First-principles data

At the r²SCAN+D3(BJ) level, a neutral O vacancy (V_O) (next to 6 Mg) in MgZnO2 [R-3m, No. 166] (32-atom cell) shows a calculated widest DOS gap near the Fermi level E_F of 1.075 eV and a calculated energy separation between the highest filled and lowest empty states of 0.395 eV. Experimentally, Mg0.5Zn0.5O (alloy) has a band gap of 4.5 eV (film).

At the PBE level, a neutral Se vacancy (V_Se) (4-fold site) in a sheet of Bi2OSe2 (20-atom cell) shows a calculated widest DOS gap near the Fermi level E_F of 0.503 eV and a calculated energy separation between the highest filled and lowest empty states of 0.503 eV.

At the PBE0 level, Ge4Si [Imma, No. 74] shows a calculated widest DOS gap near the Fermi level E_F of 1.500 eV and a calculated energy separation between the highest filled and lowest empty states of 1.500 eV. In experiments on Ge0.8Si0.2 (alloy, Fd-3m), the band gap is 0.86 eV (single crystal).

At the HSE06@PBE level, a neutral Te antisite on the Se site (Te_Se) in Bi2Te2Se [R3m, No. 160] (35-atom cell) shows a calculated widest DOS gap near the Fermi level E_F of 0.752 eV and a calculated energy separation between the highest filled and lowest empty states of 0.752 eV. In experiments on undoped Bi2Te2Se (R-3m), the band gap is 0.3 eV.

At the HSE06@PBE level, a Mg dopant on a Zn site (Mg_Zn) (next to 3 S and 1 Se) in Zn2SSe [P3m1, No. 156] (under +3% of biaxial strain in the (0001) plane, 1 in 18) shows a calculated widest DOS gap near the Fermi level E_F of 2.505 eV and a calculated energy separation between the highest filled and lowest empty states of 2.505 eV.

At the PBE+D3 level, SnGeSe4 [I-4] (under +0.8% of biaxial strain in the (001) plane) shows a calculated widest DOS gap near the Fermi level E_F of 1.228 eV and a calculated energy separation between the highest filled and lowest empty states of 1.228 eV.

According to PBEsol, a neutral Al vacancy (V_Al) (next to 4 As) in Al3As2Sb [P3m1, No. 156] (24-atom cell) has a calculated widest DOS gap near the Fermi level E_F of 0.760 eV and a calculated energy separation between the highest filled and lowest empty states of 0.000 eV.

According to MS2, HfTi3O8 [P2/m] has a calculated widest DOS gap near the Fermi level E_F of 2.414 eV and a calculated energy separation between the highest filled and lowest empty states of 2.414 eV.

At the HSE06 level, S substituting for As (site 1 of 2) in Al5PAs2Sb2 [P1] (1 in 6) shows a calculated widest DOS gap near the Fermi level E_F of 1.259 eV, a calculated energy separation between the highest filled and lowest empty states of 0.000 eV, a net μ_spin per cell of 1 Bohr magnetons and a maximum local spin moment of 0.039 Bohr magnetons.

At the LDA level, BiSb5Se3Te6 [P1, No. 1] shows a calculated widest DOS gap near the Fermi level E_F of 0.207 eV and a calculated energy separation between the highest filled and lowest empty states of 0.207 eV.

At the HSE06 level, a neutral Se-on-Te antisite in a sheet of WSeTe (36-atom cell) shows a calculated widest DOS gap near the Fermi level E_F of 1.966 eV and a calculated energy separation between the highest filled and lowest empty states of 1.966 eV.

According to PBE+D3(BJ), an As dopant on a Se site (As_Se) in BiSeI [Pnma, No. 62] (12.5% As) has a calculated widest DOS gap near the Fermi level E_F of 1.241 eV and a calculated energy separation between the highest filled and lowest empty states of 0.000 eV. Experimentally, undoped BiSeI (SbSI type, Pnma) has a band gap of 1.32 eV.

According to HSE06, a neutral O vacancy (V_O) (3-fold site) in monoclinic ZrO2 (24-atom cell) has a calculated widest DOS gap near the Fermi level E_F of 3.615 eV and a calculated energy separation between the highest filled and lowest empty states of 1.429 eV. Measurements on undoped ZrO2 (P21/c) find a band gap of 5.5 eV.

At the HSE06 level, a neutral S vacancy (V_S) (next to 3 Cd and 3 Pb) in Pb2CdS2Se [P3m1, No. 156] (24-atom cell) shows a calculated widest DOS gap near the Fermi level E_F of 0.797 eV and a calculated energy separation between the highest filled and lowest empty states of 0.546 eV.

At the PBEsol level, rutile HfO2 [P42/mnm] shows a calculated widest DOS gap near the Fermi level E_F of 3.886 eV and a calculated energy separation between the highest filled and lowest empty states of 3.886 eV. Experimentally, HfO2 (P21/c) has a band gap of 5.9 eV.

At the PBE level, Cd2STe [P3m1, No. 156] (under -0.75% of biaxial strain in the (0001) plane (on the ordered crystal's own axes)) shows a calculated widest DOS gap near the Fermi level E_F of 0.418 eV and a calculated energy separation between the highest filled and lowest empty states of 0.033 eV.

At the HSE06 level, FeSi-type RuSi shows a calculated widest DOS gap near the Fermi level E_F of 0.999 eV and a calculated energy separation between the highest filled and lowest empty states of 0.999 eV. When it is measured, the band gap is 0.26 eV (electrical transport).

According to mBJ, MgSiO3 [R3c, No. 161] has a calculated widest DOS gap near the Fermi level E_F of 7.012 eV and a calculated energy separation between the highest filled and lowest empty states of 7.012 eV. As measured, MgSiO3 (enstatite, Pbca) has a band gap of 8.8 eV (300 K, normal-incidence specular reflectance).

At the rSCAN level, a Si dopant on a B site (Si_B) in calcite-type InBO3 [R-3c, No. 167] (12.5% Si) shows a calculated widest DOS gap near the Fermi level E_F of 2.974 eV and a calculated energy separation between the highest filled and lowest empty states of 0.000 eV. In experiments on undoped InBO3 (R-3c), the band gap is 5.4 eV (powder).

According to revPBE+D3(BJ), a neutral Cd vacancy in MgCd2O3 [P-3m1] (24-atom cell) has a calculated widest DOS gap near the Fermi level E_F of 0.797 eV and a calculated energy separation between the highest filled and lowest empty states of 0.000 eV.

According to PBE, MgCdZn2O4 [R3m, No. 160] (under +0.75% of biaxial strain in the (0001) plane (on the ordered crystal's own axes)) has a calculated widest DOS gap near the Fermi level E_F of 0.555 eV and a calculated energy separation between the highest filled and lowest empty states of 0.555 eV.

At the HSEsol level, PbGeSi14 [P-42m, No. 111] shows a calculated widest DOS gap near the Fermi level E_F of 0.496 eV and a calculated energy separation between the highest filled and lowest empty states of 0.496 eV.

At the PBEsol level, a neutral C vacancy (V_C) (site 4 of 5) in Sn2Si3C5 [R3m, No. 160] (30-atom cell) (remark: doubtful) shows a calculated widest DOS gap near the Fermi level E_F of 0.291 eV.

According to PBE, a neutral Te vacancy (V_Te) (site 3 of 3) in In4Te5S [Cm, No. 8] (30-atom cell) has a calculated widest DOS gap near the Fermi level E_F of 0.856 eV and a calculated energy separation between the highest filled and lowest empty states of 0.856 eV.

According to PBE, a Cl dopant on an O site (Cl_O) (site 1 of 5) in Ba2ScTaO6 [Pmm2, No. 25] (1 in 24) has a calculated widest DOS gap near the Fermi level E_F of 1.527 eV and a calculated energy separation between the highest filled and lowest empty states of 0.000 eV. Experiment gives undoped Ba2ScTaO6 (Fm-3m) a band gap of 4.66 eV (powder, diffuse reflectance).

According to r²SCAN, a Sb dopant on a Sn site (Sb_Sn) in SnSiO4 [C2221, No. 20] (1 in 4) has a calculated widest DOS gap near the Fermi level E_F of 1.541 eV and a calculated energy separation between the highest filled and lowest empty states of 1.005 eV.

According to AM05, a B dopant on a Si site (B_Si) (site 4 of 7) in Sn2GeSi7 [Cm, No. 8] (3.57% B) has a calculated widest DOS gap near the Fermi level E_F of 0.262 eV and a calculated energy separation between the highest filled and lowest empty states of 0.000 eV.

At the PBE level, a neutral Hg vacancy (V_Hg) (site 1 of 2) in CdHg2Zn3Te6 [P3m1, No. 156] (36-atom cell) shows a calculated widest DOS gap near the Fermi level E_F of 0.340 eV and a calculated energy separation between the highest filled and lowest empty states of 0.000 eV.

According to r²SCAN+rVV10, Mo4Se4TeS3 [Cm, No. 8] has a calculated widest DOS gap near the Fermi level E_F of 0.706 eV and a calculated energy separation between the highest filled and lowest empty states of 0.706 eV.

According to B3LYP, a P dopant on an O site (P_O) in CsAgO [I4/mmm, No. 139] (1 in 12) (remark: doubtful) has a calculated widest DOS gap near the Fermi level E_F of 2.170 eV.

According to PBE0, BaPbTi2O6 [Imm2, No. 44] has a calculated widest DOS gap near the Fermi level E_F of 4.486 eV and a calculated energy separation between the highest filled and lowest empty states of 4.486 eV.

At the PBEsol level, rhombohedral LaGaO3 [R-3c, No. 167] shows a calculated widest DOS gap near the Fermi level E_F of 3.688 eV and a calculated energy separation between the highest filled and lowest empty states of 3.688 eV. As measured, LaGaO3 (Pnma) has a band gap of 4.4 eV.